Compound, Space group, Case, Functional, Remark, Result, measured
KCd2F5, Immm, -, DFT (PBEsol), -, shear modulus (Hill average) 21.53 GPa; Young's modulus (Hill average) 57.61 GPa; Poisson's ratio (Hill average) 0.338; longitudinal speed of sound in a polycrystal 4.147 km/s; transverse speed of sound in a polycrystal 2.052 km/s, -
Sc5PdGa4, P4/mmm, "neutral vacant gallium site (8-fold site), 40-atom cell", DFT (r2SCAN), -, density of states within about 0.4 eV of the Fermi level 0.527 states/eV per atom, -
ZrNbAlC, P-3m1, "substitutional tin impurity at the aluminum site, 1 in 8", DFT (PBEsol), -, density of states within about 0.4 eV of the Fermi level 0.373 states/eV per atom, -
MoZnInF6, P312, -, DFT-LDA, -, largest spin moment on one atom 2.483 μB, -
Ba2AuIn4Ge3, C222, "substitutional gallium impurity at the germanium site (4-fold site), 1 in 9", DFT (PBEsol), -, substitution energy -0.17 eV, -
cherepanovite (RhAs), -, "(100) face, 5.6 Å film", hybrid DFT (HSE06), doubtful: it includes the strain energy of another functional's geometry, surface energy 1.66 J/m², -
PbSnSeTe, P2/m, "neutral Te-on-Sn antisite, 32-atom cell, from the pure elements", DFT (r2SCAN), doubtful, formation energy 1.26 eV, -
Ni2Pt2AlSi7, Fmm2, -, DFT (r2SCAN), -, density 6.976 g/cm³; mean distance to the nearest neighbour 2.372 Å; lattice constant a 7.808 Å; lattice constant b 7.826 Å; lattice constant c 11.39 Å; mean distance from Al to its 10 nearest neighbours 2.652 Å, -
LiCaSb, Pnma, "(001) surface, 4.1 Å film", WC, -, electron affinity 1.18 eV, -
ordered GeS0.25Se0.75, P21, "substitutional iodine impurity at the selenium site (site 1 of 3), 1 in 12", rVV10, -, theoretical widest gap near the Fermi level 0.900 eV; theoretical gap between filled and empty levels 0.000 eV, "GeS0.25Se0.75 (alloy, Pnma): band gap = 1.27 eV (nanostructure, diffuse reflectance)"
NiCuC4N4, -, sheet, hybrid DFT (HSE06), "doubtful: a hybrid seldom loses a moment, so this one has probably kept a false state from its start", theoretical widest gap near the Fermi level 2.652 eV; theoretical gap between filled and empty levels 0.313 eV; largest spin moment on one atom 0.000 μB, -
Hf4VN4, I4/m, "(100) face, 3.4 Å film", DFT (r2SCAN), -, work function 2.72 eV, -
Mg6Sn5Bi, C2/m, "neutral vacant tin site (site 1 of 3), 24-atom cell", DFT (r2SCAN), -, density of states within about 0.4 eV of the Fermi level 0.385 states/eV per atom, -
Hf3Au2Al, Fd-3m, "neutral vacant aluminum site, 24-atom cell", DFT (PBEsol), -, theoretical gap between filled and empty levels 0.000 eV, -
La2Ni2Sn, P4/mbm, "(100) face, 11.2 Å film", optB86b-vdW, -, theoretical band gap 0.00 eV, -
GaAlO3, Cm, "neutral gallium-on-aluminum antisite (site 1 of 3), 30-atom cell", HISS, -, theoretical widest gap near the Fermi level 5.822 eV; theoretical gap between filled and empty levels 5.822 eV, "GaAlO3 (alloy, R-3c): band gap = 6.45 eV (film, XPS energy-loss onset)"
La2VPt3Si4, P-4m2, -, v2-sregTM, -, density of states within about 0.4 eV of the Fermi level 0.547 states/eV per atom; spin polarisation near the Fermi level 13.50 %; largest spin moment on one atom 1.667 μB, -
In3AsS3, Cm, -, DFT (r2SCAN), -, volume 28.1 Å³ per atom, -
Mg2Cd2S3Se, R3m, "Au substituting for Cd (next to 1 S and 3 Se), 1 in 8", hybrid DFT (HSE06), "doubtful: a missing or small moment may come from starting with too little spin, or none", theoretical widest gap near the Fermi level 1.721 eV; theoretical gap between filled and empty levels 0.000 eV; net spin moment of the cell 0.000 μB; largest spin moment on one atom 0.000 μB, -
Tl2ZrCl4Br2, C2/m, "substitutional sulfur impurity at the bromine site, 1 in 8", PBE0, -, theoretical gap between filled and empty levels 2.438 eV; net spin moment of the cell 1 μB; largest spin moment on one atom 0.680 μB, -
Ba3MgTaNbO9, P3m1, "neutral vacant barium site (site 3 of 3), 30-atom cell, from the pure elements", MACE-MPA-0 (machine-learned potential), -, formation energy 7.75 eV, -
CaIr2B2, Fddd, "(010) surface, 4.6 Å film", SevenNet-0 (machine-learned potential), -, surface energy 1.47 J/m², -
Y2Ni2Te, P-6m2, "neutral Ni interstitial, 35-atom cell, from the pure elements", PET-OMat-S (machine-learned potential), -, formation energy 0.50 eV, -
SnSi4Ge4C, Cm, -, DFT (r2SCAN), -, bulk modulus 87 GPa, -